Simulation summary

Calculations on SnHf₃Ge₄ (P4̄3m) with PBEsol yield an average volume per atom of 28.2 Å³/atom. With PBEsol, we obtain for HfSi3C4 (P-4m2) an average volume per atom of 11.6 Å³/atom. Calculations on HfW₂TiO₈ (Pmmm) (-1.6% biaxial strain in the (010) plane) with PET-OMat-S (machine-learned potential) (remark: doubtful: it relaxed to a cell whose proportions differ from the given one's by over 8%) yield an average volume per atom of 11.8 Å³/atom. In the lab, PbZrO3 (Pbam) at ambient pressure shows a volume of 14.25 Å³/atom (300 K, diffraction). With PBE, we obtain for cubic PbZrO3 (Pm-3m) (at 4 GPa) an average volume per atom of 14.3 Å³/atom. Calculations on Ga₅Al₃Se₈ (P3m1) (-1% biaxial strain in the (0001) plane) with r2SCAN+D3(BJ) yield an average volume per atom of 24.3 Å³/atom. Calculations on BaSrF₂Cl₂ (R3̄m) with PBEsol yield an average volume per atom of 24.7 Å³/atom. With r2SCAN, we obtain for HfTa2WC4 (R3m) an average volume per atom of 11.2 Å³/atom. Experiment gives Ca3NP (Pm-3m) a volume of 21.16 Å³/atom (diffraction). Calculations on cubic antiperovskite Ca₃NP with r2SCAN yield an average volume per atom of 20.9 Å³/atom.